1. Mg₇Zn (No. 187): DFT-HSE06 calculated band gap 0.00 eV
2. HfZrSe4 (C2/m): OFR2 calculated lowest direct bandgap 0.540 eV
3. TaV₂W₂Mo (No. 38): DFT-r2SCAN calculated density 13.50 g/cm³, mean nearest-neighbor separation 2.636 Å, a-axis lattice constant 3.133 Å, length of lattice vector b 4.479 Å, unit-cell parameter c 13.09 Å, average first-shell bond length around the V site 2.802 Å
4. Ba₃MgO (No. 221): PET-OMAD-S (machine-learned potential) G_VRH 8.80 GPa, Hill-averaged Young's modulus 23.94 GPa, C11 33.44 GPa, C12 26.01 GPa, C44 15.48 GPa, Hill-averaged Poisson ratio 0.360
5. BaRhCoSb₂ (No. 119): DFT (LDA) DOS near EF (about ±0.2 eV) 0.923 states/eV per atom, spin polarisation near the Fermi level -19.98 %, largest on-site spin moment 1.001 μ_B
6. AuSnBi (F-43m): MS0 average volume per atom 26.3 Å³/atom
7. CaIn2P2 (R-3m): PBEsol on HSE06 bands with spin–orbit coupling orientation-averaged electron mobility at 300 K 378.3 cm² V⁻¹ s⁻¹, electron mobility in the ab plane at 300 K 341.6 cm² V⁻¹ s⁻¹, c-axis electron mobility μn (300 K) 451.7 cm² V⁻¹ s⁻¹, directionally averaged hole mobility at 300 K 356.1 cm² V⁻¹ s⁻¹, hole drift mobility μp (∥ c, T = 300 K) 793.2 cm² V⁻¹ s⁻¹
8. Fe₃Ge (No. 221): DFT-HSE06 average volume per atom 12.8 Å³/atom [measured: Fe3Ge (P63/mmc): volume 12.21 Å³/atom (diffraction)]
9. Co2Al3 (I4/mmm): DFT-PBEsol formation energy from the elements -0.49 eV atom⁻¹
10. Na2Mg2SbAs (P4/nmm), 2 + 2 superlattice: DFT-HSE06 calculated band gap 1.49 eV
11. Ga₂SiTe (No. 122): DFT-PBEsol lowest zone-centre optic mode frequency (negative when imaginary) 57.27 cm⁻¹
12. NaBrCl2 (R-3m): DFT-PBEsol electron effective mass m* 0.85 m_e
13. ThOHF (No. 166): SevenNet-0+D3(BJ) (machine-learned potential) K0 56 GPa
14. lanthanum fluoride selenide (No. 129), in the LaSF lattice: DFT-r2SCAN mean nearest-neighbor separation 2.691 Å, average of the 13 shortest interatomic distances from the Se site 3.221 Å
15. CuAu-ordered AlGaN₂ (No. 115): DFT-PBEsol K0 195 GPa
16. SrAs₂S₄ (No. 1): DFT-PBEsol mean high-frequency relative permittivity 7.582, direction-averaged n(0) 2.754
17. CsGaSe₂-mC16, in the CsAlSe₂ lattice: DFT-PBEsol (remark: without LO-TO splitting) top zone-centre optical mode 287 cm⁻¹
18. CdZnSSe (P3m1): DFT-PBEsol calculated lowest direct bandgap 1.100 eV [measured: Cd0.5Zn0.5S0.5Se0.5 (wurtzite, P63mc): band gap 2.45 eV (film, 300 K, optical transmission)]
19. MnAu₂Ga (No. 225), uniaxially strained by +1.2% along [110]: HISS (remark: doubtful: the k-mesh, or the interpolation on it, may be too coarse) elastic strain energy -0.340 meV atom⁻¹, applied uniaxial stress (σ > 0 for tension) -0.322 GPa
20. Hf3Te2 (I4/mmm), +1.5% biaxial strain in the (001) plane: r2SCAN+D3(BJ) average volume per atom 25.2 Å³/atom
21. La₂Sc₃P₄As (No. 44): SevenNet-l3i5 (machine-learned potential) average volume per atom 22.6 Å³/atom
22. Al3BN2P2 (Pm): DFT-PBEsol K0 140 GPa
23. Be₃HgTe₄ (No. 215): DFT (LDA) (remark: doubtful) mean high-frequency relative permittivity 9.236, direction-averaged n(0) 3.039
24. HfVTi₂N₄ (No. 25): OFR2 DOS near EF (about ±0.2 eV) 0.543 states/eV per atom